Calculated properties

Within mBEEF, B2 NiAl (space group Pm-3m) (-2% uniaxial strain along [110]) is found to have a volume of 12 Å³ per atom. Experimentally, unstrained NiAl (Pm-3m) has a volume of 11.96 Å³/atom (diffraction).

rhombohedral CsTl$_{2}$InCl$_{6}$ (space group R3) was studied in r2SCAN meta-GGA, where its volume equals 35 Å³ per atom.

Within DFT-LDA, rhombohedral LaSc$_{3}$O$_{6}$ (space group R$\bar{3}$) is found to have a volume of 13 Å³ per atom.

Within DFT-LDA, O1-nickel(IV) oxide is found to have a volume of 9 Å³ per atom.

Within MACE-MPA-0 (machine-learned potential), fcc calcium metal (space group Fm$\bar{3}$m) (under uniaxial strain of +1.5% in the [111] direction) is found to have a volume of 43 Å³ per atom. Measurements on unstrained Ca (Fm-3m) find a volume of 43.34 Å³/atom (diffraction).

Within HSE06+D3(BJ), monoclinic Ga$_{4}$Br$_{3}$Cl (space group Cm) is found to have a volume of 28 Å³ per atom.

tetragonal AgHg$_{2}$GaO$_{4}$ (space group I$\bar{4}$2m) was studied in SevenNet-0 (machine-learned potential), where its volume equals 16 Å³ per atom.

Within rev-vdW-DF2, 4H-stannic sulfide is found to have a volume of 23 Å³ per atom.